DFT results

With RPBE+D3, we obtain for a sheet of BiSb3Se2Te4 in Cm (2 layers) a hole mass (harmonic mean over directions) of 0.303 m_e.
Calculations on Ba3SrZr2O8 in Amm2, No. 38 with DFT-r2SCAN yield a mean distance from Ba to its nearest neighbour of 2.571 Å.
With PBE+D3(BJ), we obtain for Sb substituting for S (site 1 of 3) in Ta2PdS6 in C2/m (1 in 18) a lattice constant a of 11.89 Å, a lattice constant b of 3.236 Å, a lattice constant c of 9.761 Å, a mean distance from the doped site to its 3 nearest neighbours of 2.942 Å and a change in volume per atom of 1.247 %.
With MACE-MPA-0 (machine-learned potential), we obtain for La replacing Ba (site 2 of 3) in Ba3Si4 in P42/mnm, No. 136 (substituted fraction x = 1/12) a substitution energy of -0.40 eV.
Calculations on cotunnite-type calcium dihydride(010) in Pnma, No. 62 (film thickness 5.3 Å) with DFT-PBE yield an electron affinity of 0.94 eV.
Calculations on O replacing N (site 1 of 2) in Zr2TiN3 in Immm, No. 71 (16.7% O-doped) with DFT-PBEsol yield a lattice constant a of 3.156 Å, a lattice constant b of 4.449 Å, a lattice constant c of 9.472 Å, a mean distance from the doped site to its 6 nearest neighbours of 2.315 Å and a change in volume per atom of 0.501 %.
Calculations on LuZrAu4(100) in C2/m, No. 12 (film thickness 4.4 Å) with DFT-PBE yield a work function of 4.71 eV.
With DFT-PBE, we obtain for Al replacing Si (site 3 of 5) in SnSi5C3Ge3 in Pm, No. 6 (10% Al-doped) a lattice constant a of 6.433 Å, a lattice constant b of 3.497 Å, a lattice constant c of 8.724 Å, a mean distance from the doped site to its 2 nearest neighbours of 2.032 Å and a change in volume per atom of 0.143 %.
With HSE06@PBE, we obtain for the (001) surface of MgO in Fm-3m (8.5 Å film) a computed smallest direct gap of 5.047 eV. Experiment gives bulk MgO (Fm-3m) a band gap of 7.8 eV (direct).
Calculations on bcc elemental chromium(111) (film thickness 4.9 Å) with AM05 yield a density of states within about 0.2 eV of the Fermi level of 1.282 states/eV per atom.
Calculations on H replacing N (site 1 of 2) in Hf2CN in P2/m, No. 10 (substituted fraction x = 1/6) with DFT-PBEsol yield a substitution energy of 2.91 eV.
With HSE06@PBE, we obtain for a 2D sheet of β-gallium monosulfide (4-layer-thick film) a computed band gap of 2.51 eV. As measured, GaS (hexagonal layered, P63/mmc) has an optical gap of 3.02 eV (few layers, film, 2 layers, UV-visible absorption spectroscopy).
Calculations on neutral interstitial H in GeSiO4 in Pc, No. 7 (24 atoms per supercell, pure elements as reference) with DFT-PBEsol yield a formation energy of 1.61 eV.
With DFT-r2SCAN, we obtain for a film with its surfaces parallel to the (11-20) planes of GaAlSbBi (thickness: approx. 9 Å, indexing: ordered cell, substitution: As for outermost Bi) an electron affinity of 4.03 eV.
Calculations on AlGaNP in Pmn21 with MACE-MPA-0 (machine-learned potential) yield a longitudinal speed of sound in a polycrystal of 6.184 km/s, a transverse speed of sound in a polycrystal of 3.380 km/s and an elastic Debye temperature of 449.2 K.
Calculations on Mg2Zn2Sn3GeO12 in R3, No. 146 with DFT-PBE yield a formation energy of -1.80 eV/atom.
Calculations on Zn replacing Na in sodium metaniobate in R3c, No. 161 (12.5% Zn-doped) with DFT-PBEsol yield a lattice constant a of 5.443 Å, a lattice constant c of 13.63 Å, a mean distance from the doped site to its 6 nearest neighbours of 2.257 Å and a change in volume per atom of -2.175 %.
With DFT-PBEsol, we obtain for W5Mo(010) in Cmmm, No. 65 (film thickness 6.7 Å) a computed band gap of 0.00 eV.
With GFN1-xTB (tight binding), we obtain for AlGa3N4 in P-43m, No. 215 a volume of 12.8 Å³/atom.
With HSE06@PBE, we obtain for Ga3PAs2 in Imm2, No. 44 a computed smallest direct gap of 1.333 eV.
Calculations on GeSi2N4 in Pm, No. 6 with DFT-PBE yield a formation energy of -0.72 eV/atom.
Calculations on hexagonal tungstia(11-20) in P6/mmm, No. 191 (film thickness 12.3 Å) with DFT-PBE yield an ionization potential of 6.47 eV.
Calculations on TiCrN2(110) in P4/mmm, No. 123 (film thickness 6.3 Å) with DFT-r2SCAN (remark: doubtful: it includes the strain energy of another functional's geometry) yield a surface energy of 1.32 J/m2.
With DFT-r2SCAN, we obtain for rock-salt stannous telluride(001) (film thickness 6.3 Å) a surface energy of 0.14 J/m2.
With DFT (LDA), we obtain for WMo3S4Se4 in Pm, No. 6 a computed widest gap near the Fermi level of 0.691 eV and a computed gap between filled and empty levels of 0.691 eV.
Calculations on the (11-20) surface plane of lithium niobite (LiNbO2) (film thickness 4.4 Å) with DFT-PBEsol (remark: doubtful: it includes the strain energy of another functional's geometry) yield a surface energy of 2.57 J/m2.
Calculations on Si2CGe(11-20) in P3m1, No. 156 (film thickness 3.4 Å) with WC yield a density of states within about 0.2 eV of the Fermi level of 0.131 states/eV per atom.
Calculations on a neutral vacant Te site (site 1 of 4) in SnGe4STe4 in Cm, No. 8 (30 atoms per supercell, pure elements as reference) with PET-OMat-S (machine-learned potential) yield a formation energy of 1.53 eV.
Calculations on Zn5S4Se in R3m, No. 160 with PET-OMat-S (machine-learned potential) yield an elastic constant C44 of 28.48 GPa.
Calculations on the (111) surface of CuRu3 in Pm-3m (4.3 Å film) with DFT-r2SCAN yield a density of states within about 0.2 eV of the Fermi level of 0.813 states/eV per atom, a spin polarisation near the Fermi level of 16.25 % and a largest spin moment on one atom of 0.501 μB.
With DFT-r2SCAN, we obtain for Nb replacing Hf (site 2 of 2) in Hf2GeSiO8 in C2, No. 5 (substituted fraction x = 1/4) a lattice constant a of 6.767 Å, a lattice constant b of 10.36 Å, a lattice constant c of 4.785 Å, a mean distance from the doped site to its 8 nearest neighbours of 2.173 Å and a change in volume per atom of -0.590 %.
With DFT-PBEsol, we obtain for MgCd2ZnS4(11-20) in P3m1, No. 156 (film thickness 6.0 Å) a mean distance to the nearest neighbour of 2.376 Å, a distance between the film's outermost nuclei of 4.439 Å and a shortest distance between two atoms of 2.242 Å.